Simulation summary

formula	symmetry	theory	result	observed
LuGeF7	P2_1/c	PBE0	magnetic moment 0.00 μB/atom	-
Ni2P3S	P-1	r2SCAN	static dielectric constant 20.3	-
Rh6ThAs4	P-6m2	r2SCAN	magnetic moment 0.00 μB/atom	-
Na3ZrSbO6	R-3c	r2SCAN	formation energy -2.15 eV/atom	-
Ti3N2H	R3m	PBEsol	density 5.09 g/cm³; states at Fermi level 0.40 per eV per atom	-
AgSb2S3Br	P2_1/m	r2SCAN+rVV10	magnetic moment 0.00 μB/atom	-
MgZnGe	P4/nmm	r2SCAN+rVV10	calculated band gap 0.00 eV	-
HgO (mercury oxide)	I4/mmm	r2SCAN+rVV10	volume 14.1 Å³/atom	HgO (Imm2): volume 16.13 Å³/atom (diffraction)
InNi2La2	Cmmm	r2SCAN	formation energy -0.45 eV/atom	-
CuLuSi	P6_3mc	PBEsol	formation energy -0.69 eV/atom	-
demicheleite-(Cl) (bismuth sulfide chloride)	-	r2SCAN+rVV10	lowest optical vibration 21 cm⁻¹; highest vibration at Γ, with the longitudinal shift 301 cm⁻¹	-
Cd3Sr	P6_3/mmc	r2SCAN	volume 27.6 Å³/atom	-
BaMg2BiSb	Cmcm	r2SCAN	density 5.40 g/cm³; energy above competing phases 38 meV/atom; cohesive energy 2.90 eV/atom	-
Zn3BeS4	Pm	HSE06	calculated band gap 3.93 eV	-
TaNI	Pmmn	r2SCAN+rVV10, from the optical spectrum	plasma energy of the free electrons 3.47 eV	-
TaGe2 (tantalum digermanide)	Cmcm	r2SCAN+rVV10	density 10.94 g/cm³; energy above competing phases 216 meV/atom; cohesive energy 5.51 eV/atom; states at Fermi level 0.44 per eV per atom	TaGe2 (CrSi2 type, P6222): density 11.392 g/cm³ (X-ray density)
Mg3(BO3)F3	P63/m	G0W0 from r2SCAN	least direct gap by G0W0 from r2SCAN 9.64 eV; excess of the least direct gap over the band gap by G0W0 from r2SCAN 0.00 eV	-
B2O3 (boric oxide)	C2	r2SCAN	electronic permittivity 2.35	-
Be	P6/mmm	r2SCAN	magnetic moment 0.00 μB/atom	-
PbAu2Cl8	I422	full matrix elements in PBEsol, on HSE06's bands	hole mobility from full matrix elements 2 cm²/(V s)	-
ZnPt(CN)4	P-42m	r2SCAN	density 3.76 g/cm³; energy above competing phases 277 meV/atom; cohesive energy 5.53 eV/atom	-
Pd3Te2	Cmcm	r2SCAN	density 9.62 g/cm³; energy above competing phases 63 meV/atom; cohesive energy 3.70 eV/atom; states at Fermi level 0.53 per eV per atom	density 9.87 g/cm³ (Rh3Te2 type, X-ray density, X-ray diffraction)
Sb2Se2S	P2_1/m	r2SCAN	volume 28.4 Å³/atom	-
GaIrVLi	F-43m	r2SCAN, of the electrons alone, at long wavelengths	birefringence 0.000; refractive index 5.540	-